Computed values

* GdPt2Zn3 (No. 191), (20-21) face: DFT-r2SCAN E_vac − EF 3.88 eV
* CeZnGe (No. 194): DFT-r2SCAN (remark: the magnetic order is undecided) magnetic moment per atom 0.00 μB/atom
* Ba3SrTa2O9 (P63/m), (10-14) surface: DFT-r2SCAN ionization potential 5.01 eV
* LiInSi2O6 pyroxene: DFT-HSE06 computed minimum vertical gap between the valence and conduction bands 5.82 eV, computed Eg (with SOC) 5.68 eV, density 4.02 g/cm³, energy above the convex hull of competing phases 5 meV atom⁻¹
* Mn2Ni (No. 71): r²SCAN+rVV10 heat of formation -0.20 eV/atom
* t-zirconia, interstitial Mg (Mg(i)): the study of a defect (r²SCAN, against HSE06's band edges, with one trapped carrier's self-interaction removed) formation energy of the defect with the Fermi level at mid-gap, under growth conditions that favour it 0.10 eV, interstitial formation energy at mid-gap (elemental reference) -0.51 eV
* Cd24Be5GeSe30 (No. 5): HSEsol computed band-gap energy 0.99 eV
* InZr4Te8 (No. 166), neutral Te vacancy (V(Te)): r²SCAN+rVV10 vacancy-induced Δμ_tot 0.00 μ_B
* HfTaN2 (No. 57), interstitial Cl (Cl(i)): DFT-r2SCAN (remark: with the framework broken) binding energy (BE) of one additional Cl atom -7.54 eV
* ordered GeTe0.75Se0.25 (No. 2): DFT-HSE06 computed minimum vertical gap between the valence and conduction bands 0.92 eV
* Pd3S8 (No. 148): r²SCAN+rVV10 incompressibility 80 GPa
* ZnBeTe2 (No. 122): DFT-r2SCAN density 5.37 g/cm³, energy above the convex hull of competing phases 7 meV atom⁻¹, atomisation energy per atom 2.96 eV/atom
* Ti2AlN (No. 194): DFT-r2SCAN surface energy weighted by Wulff facet area fractions 2.093 J/m2, surface area fraction of the dominant form on the equilibrium crystal shape 44 %, flatness of the Wulff polyhedron 1, degree of elongation of the equilibrium particle shape 1.29, particle sphericity from the Wulff construction 0.93, formation energy E_f of 5 nm NPs -1.069 eV/atom
* CuHgInTe3 (No. 8): derived from HSE06, and from the study of doping limits (r²SCAN+rVV10, against HSE06's band edges) doping-limit window width 0.46 eV
* WTe3O12 (No. 2): DFT-r2SCAN magnetic moment per atom 0.00 μB/atom
* ordered Sr0.8Ca0.2O (No. 166): DFT-HSE06 V/N 16.4 Å³ per atom
* CaSeO4 (calcium selenate) (No. 88): DFT-r2SCAN G 43 GPa, modulus of elasticity in tension 111 GPa
* LiVO3 (lithium metavanadate) (No. 148): DFT-HSE06 computed band-gap energy 4.08 eV [lab value: LiVO3 (C2/c): band gap 3.1 eV (powder, 295 K, diffuse reflectance)]
* Nb2Au3 (I4/mmm), (001) surface: the study of adsorption in HSE06+D4 (starting from r²SCAN's structures) HSE06-D4 Ead of H -0.81 eV, HSE06-D4 Ead of N -1.46 eV, ΔE_H* − ΔE_N* at the HSE06-D4 level 0.65 eV
* HfNbB3 (No. 63): DFT-r2SCAN surface energy of the most stable facet and termination in the B-rich limit 3.44 J/m2, work function Φ for the most stable facet and termination at the B-rich limit 3.97 eV
* NaCo3O6 (No. 12): DFT-r2SCAN density 4.37 g/cm³, energy above the convex hull of competing phases 10 meV atom⁻¹, atomisation energy per atom 4.58 eV/atom
* CaBi2Ta2O9 (Cmc21): derived from HSE06, and from the study of self-trapping (r²SCAN, with the carrier's self-interaction removed), with any spin-orbit correction computed Eg (incl. any SOC shift) − STH level depth 2.78 eV
* Ca16RuSi7O32 (P1), (111) surface: DFT-r2SCAN (remark: may be polar) specific surface energy 1.01 J/m2
* NaTa3N5 (No. 63), (023) face: DFT-r2SCAN specific surface energy 1.21 J/m2